Computed values

SnPbGe3Si3 (space group No. 6) | DFT (LDA) | formation enthalpy 0.14 eV/atom
cesium potassium bismuth fluoride CsKBiF6 (space group No. 156) | DFT-r2SCAN | formation enthalpy -2.61 eV/atom
calcium tantalum nitride CaTaN2 (space group No. 166) | DFT-PBEsol | formation enthalpy -1.39 eV/atom [experiment: formation enthalpy -643.7 kJ/mol (powder, high-temperature oxide melt drop solution calorimetry)]
BaH2CdO2Cl2 (space group No. 156) | rev-vdW-DF2 | formation enthalpy -1.66 eV/atom
strontium metatantalate (space group No. 12) | DFT-HSE06 | formation enthalpy -3.09 eV/atom
Ba2Sr2Pd intermetallic (space group No. 123) | DFT-HSE06 (remark: doubtful: it includes the strain energy of another functional's geometry) | formation enthalpy -0.32 eV/atom
palladium ruthenium silicide PdRu7Si4 (space group No. 121) | mBEEF | formation enthalpy -0.18 eV/atom
GeSn6C (space group No. 156) | optB86b-vdW | formation enthalpy 0.45 eV/atom
FeMoAl intermetallic (space group No. 164) | DFT-PBEsol (remark: not the ground state) | formation enthalpy -0.09 eV/atom
NbZrAg intermetallic (space group No. 107) | DFT-r2SCAN | formation enthalpy 0.07 eV/atom
Hf2CS (space group No. 166) | rSCAN (remark: doubtful: it includes the strain energy of another functional's geometry) | formation enthalpy -1.46 eV/atom
ruthenium palladium nickel germanide RuPd2NiGe2 (space group No. 115) | vdW-DF-cx | formation enthalpy -0.26 eV/atom